Calculations on ordered Cs0.5K1.5ZnSe2 in Cm, #8 with GGA-PBEsol yield a static dielectric constant of 9.4.
Calculations on ordered In0.25Ga0.75P in Amm2, #38 with r²SCAN yield a static dielectric constant of 11.2.
Calculations on CsPbIrH6 in P3m1 with GGA-PBEsol yield a static dielectric constant of 18.6.
With r²SCAN, we obtain for BaCdO2 in Pnma, #62 (in the unit cell of SrCdO2) a static dielectric constant of 12.9.
Calculations on BaSr3Ca2S6 in Cm, #8 with GGA-PBEsol yield a static dielectric constant of 12.3.
With GGA-PBEsol, we obtain for Y2VSbO8 in I-4m2, #119 a static dielectric constant of 12.8.
Calculations on delta-Ga2O3 (external pressure of 6 GPa) with GGA-PBEsol yield a static dielectric constant of 12.1. Measurements on Ga2O3 (C2/m) at ambient pressure find a static permittivity of 10.2 (approximate value).
Calculations on ordered Ba0.5Sr0.5C2 in P-1, #2 with GGA-PBEsol yield a static dielectric constant of 10.0.
With GGA-PBEsol, we obtain for LiRhSe2 in P-3m1, #164 (remark: doubtful) a static dielectric constant of 25.9.
With GGA-PBEsol, we obtain for ordered BaLaCuS2Te0.5Se0.5 in Amm2, #38 (remark: doubtful) a static dielectric constant of 14.6.
Calculations on TlSbF6 in C2/m (-1% biaxial strain in the (001) plane) with GGA-PBEsol yield a static dielectric constant of 7.6.
With r2SCAN+D3(BJ)-ATM, we obtain for MgLa2TiO6 in C2/m, #12 a static dielectric constant of 33.9. When MgLa2TiO6 (P21/c) is measured, the static permittivity is 27.6 (powder, microwave resonator).
Calculations on BaSrZnMoO6 in F-43m, #216 with GGA-PBEsol yield a static dielectric constant of 55.8.
With GGA-PBEsol, we obtain for K2Ba2BiSb in P-4m2 (-0.75% biaxial strain in the (100) plane) (remark: doubtful) a static dielectric constant of 10.0.
Calculations on HP-Bi2O3 in P31c (+0.8% biaxial strain in the (0001) plane) with r²SCAN yield a static dielectric constant of 37.8. As measured, unstrained Bi2O3 (P21/c) has a static permittivity of 18.2 (298 K, at 2 MHz).
With r²SCAN, we obtain for SrSnSO6 in P312, #149 a static dielectric constant of 10.4.
With GGA-PBEsol, we obtain for ordered Mg0.2Cd0.8S0.4Se0.6 in Imm2, #44 ((001) biaxial strain, ε = -3%) (remark: doubtful) a static dielectric constant of 9.7.
Calculations on KIrSe2 in P-3m1, #164 with GGA-PBEsol (remark: doubtful) yield a static dielectric constant of 12.0.
With GGA-PBEsol, we obtain for Li6TePo2 in Immm a static dielectric constant of 9.0.
With GGA-PBEsol, we obtain for SrAl2C2 in P-3m1, #164 a static dielectric constant of 22.5.
With GGA-PBEsol, we obtain for CaMg2P2O8 in P-3 (on the lattice of SrMg2P2O8) a static dielectric constant of 7.7.
Calculations on Ba2LuPO6 in Fm-3m, #225 ((001) biaxial strain, ε = +1.6%) with GGA-PBEsol yield a static dielectric constant of 24.3.
With r²SCAN, we obtain for BeMg3SeTe3 in Cm, #8 a static dielectric constant of 8.0.
With GGA-PBEsol, we obtain for ordered Y2Si1.5Ge0.5O7 in Pm, #6 a static dielectric constant of 10.1.
With GGA-PBEsol, we obtain for Be2CdZn2S5 in R3m a static dielectric constant of 8.9.
Calculations on post-perovskite MgGeO3 in Cmcm, #63 (biaxially strained by +1% in the (100) plane, cell otherwise fixed) with GGA-PBEsol yield a static dielectric constant of 26.3. As measured, unstrained MgGeO3 (Pbca) has a static permittivity of 6.8 (polycrystal, microwave dielectric measurement).
Calculations on Li3PTeSe3 in Cm (+0.75% biaxial strain in the (100) plane) with GGA-PBEsol yield a static dielectric constant of 10.1.
With GGA-PBEsol, we obtain for SrLa2PbO6 in R-3 (on the lattice of SrLa2SnO6) a static dielectric constant of 21.9.
Calculations on In2C3N6 in C2/m with GGA-PBEsol yield a static dielectric constant of 26.9.
With r²SCAN, we obtain for Mg3Zn3SiO8 in C2/m a static dielectric constant of 11.5.
Calculations on MgCd2STe2 in P3m1 with N12 (remark: doubtful) yield a static dielectric constant of 10.5.
With GGA-PBEsol, we obtain for KNa3Te2 in P-4m2 a static dielectric constant of 8.0.